{"compound": "BiKO2", "space_group": "R-3m, No. 166", "method": "PBE+D4", "calculated Eg [eV]": 0.90}
{"compound": "AlB5As6", "space_group": "Pm, No. 6", "method": "HSEsol", "calculated Eg [eV]": 1.20}
{"compound": "Ge5Si7", "space_group": "Cm", "system": "-1% biaxial strain in the (001) plane", "method": "HSE06@PBE", "calculated Eg [eV]": 1.01}
{"compound": "TaWTe4", "system": "sheet, -1% biaxial strain in its plane", "method": "LDA+SOC", "calculated Eg [eV]": 0.00}
{"compound": "AlBP2", "space_group": "P3m1, No. 156", "method": "DFT-PBE", "calculated Eg [eV]": 0.48}
{"compound": "Ga3InN4", "space_group": "P-6m2, No. 187", "system": "on the lattice of InAl3N4", "method": "HSE06@PBE", "calculated Eg [eV]": 2.04, "experiment": "Ga3InN4 (alloy, P63mc): band gap = 2.55 eV (film, 105 nm, 295 K, optical transmission)"}
{"compound": "Al2Ta5C3", "space_group": "R-3m, No. 166", "system": "at 8 GPa", "method": "AM05", "calculated Eg [eV]": 0.00}
{"compound": "LiHNb2O6", "space_group": "R3, No. 146", "system": "at 1.5 GPa", "method": "DFT-PBEsol", "calculated Eg [eV]": 2.99}
{"compound": "WSiC2", "space_group": "P3m1, No. 156", "system": "P3m1 order with 25% unlike pairs", "method": "DFT-PBEsol", "calculated Eg [eV]": 0.00}
{"compound": "TiO2", "space_group": "P42/nmc, No. 137", "method": "GW (G0W0 from PBEsol)", "calculated Eg [eV]": 3.88, "experiment": "TiO2 (TiO2(B)): band gap = 3.0 eV (n-type)"}
{"compound": "Pu2C3-type La2C3", "system": "+1.6% biaxial strain in the (001) plane", "method": "DFT-PBE", "calculated Eg [eV]": 0.00, "experiment": "unstrained La2C3 (I-43d): band gap = 0 eV (a metal, no gap)"}
{"compound": "CrAuC2O6", "space_group": "R-3, No. 148", "method": "WC", "calculated Eg [eV]": 1.44}
{"compound": "Ge2Sb2S2Te3", "space_group": "Cm", "system": "at 4 GPa", "method": "DFT (r2SCAN)", "remark": "doubtful: the gap is so narrow that the bands may be crossed or inverted", "calculated Eg [eV]": 0.10}
{"compound": "MgI2", "space_group": "R-3m, No. 166", "system": "-1.6% biaxial strain in the (0001) plane", "method": "DFT (LDA)", "calculated Eg [eV]": 3.01}
{"compound": "IrLaGe", "space_group": "I41md, No. 109", "system": "on the lattice of LaAlGe", "method": "DFT-PBEsol", "calculated Eg [eV]": 0.00, "experiment": "unstrained IrLaGe (tI12 (LaPtSi), I41md): band gap = 0 eV (a metal, no gap)"}
{"compound": "In2Al3P2As3", "space_group": "R3m", "method": "HSE03", "calculated Eg [eV]": 1.51}
{"compound": "Rh3YC", "space_group": "Pm-3m, No. 221", "method": "revPBE+U", "calculated Eg [eV]": 0.00}
{"compound": "Ge5SnSiC5", "space_group": "Pm, No. 6", "system": "-0.5% uniaxial strain along [010]", "method": "DFT-PBEsol", "calculated Eg [eV]": 0.00}
{"compound": "α-CdSO4", "space_group": "Pmn21", "system": "+3% biaxial strain in the (100) plane", "method": "DFT-PBE", "calculated Eg [eV]": 3.02}
{"compound": "NiFePd2O4", "space_group": "C2/m, No. 12", "method": "DFT-PBE", "calculated Eg [eV]": 0.00}
{"compound": "chalcopyrite GaAgSe2", "method": "hybrid DFT (HSE06)", "calculated Eg [eV]": 1.23, "experiment": "band gap = 1.83 eV (chalcopyrite, 300 K)"}
{"compound": "L12 SnPd3", "system": "+1% uniaxial strain along [111]", "method": "DFT-PBE", "calculated Eg [eV]": 0.00}
{"compound": "RuTiPb2O6", "space_group": "P4/mmm, No. 123", "method": "DFT (r2SCAN)", "calculated Eg [eV]": 0.00}
{"compound": "Al2GaN3", "space_group": "Cm, No. 8", "system": "Cm order with 39% unlike pairs", "method": "PBE0@PBE", "calculated Eg [eV]": 5.05, "experiment": "Al2GaN3 (alloy, P63mc): band gap = 4.87 eV (film, optical transmittance and reflectance)"}